HSE06+D3 predicts that a sheet of Sc2Se3 has a VBM depth below vacuum of 6.98 eV.

SOGGA predicts that Ti4ZnGaN2 (P-3m1, #164) (2 + 2 superlattice) has a ΔEf of -1.26 eV per atom.

PET-OMat-S (machine-learned potential) predicts that Mo3MnIn2C2 (P3m1, #156) has a mean atomic volume of 14.2 Å³ per atom.

PET-OMat-S (machine-learned potential) predicts that Ba2Sr2Hg3Ga (Pm, #6) (2 + 2 superlattice) has a G_Hill of 5.41 GPa, a Young's modulus (Voigt–Reuss–Hill average) of 14.99 GPa, a Hill-averaged Poisson ratio of 0.385, an aggregate compressional wave velocity VP of 2.110 km s⁻¹, a vt (polycrystal) of 0.911 km s⁻¹ and a θD from the mean sound velocity of 93.08 K.

When GdH3 (P-3c1) is measured, the volume is 10.13 Å³/atom (diffraction). DFT (r2SCAN) gives GdH3 (P63/mmc) a mean atomic volume of 10.0 Å³ per atom.

DFT (r2SCAN) gives HfTiFe8Zn2 (P-4m2, #115) (2 + 2 superlattice) (remark: doubtful: differences from other cells or methods may come from unequal k-meshes, smearings or other settings) a net magnetization of 1.12 μB/atom.

DFT (PBEsol) predicts that MnCoPtGa (F-43m, #216) has a net magnetization of 1.25 μB/atom.

HISS predicts that Sr2FeCuO4 (Amm2) (1 + 1 superlattice) has a net magnetization of 0.62 μB/atom.

hybrid DFT (HSE06) predicts that BaSrCaMg (P4mm, #99) (1 + 1 superlattice) has a computed band-gap energy of 0.00 eV.

AM05 gives Li2LaYCu4P4 (P-3m1, #164) (1 + 1 superlattice) an average DOS within approximately ±0.4 eV of the Fermi level of 0.102 states/eV per atom.

DFT (r2SCAN) gives Al2Ga2Se3STe2 (Cm, #8) (1 + 1 superlattice) a ΔEf of -0.78 eV per atom.

DFT (r2SCAN) predicts that Sc4CuAuZnAl (R-3m, #166) (2 + 2 superlattice) has a ΔEf of -0.50 eV per atom.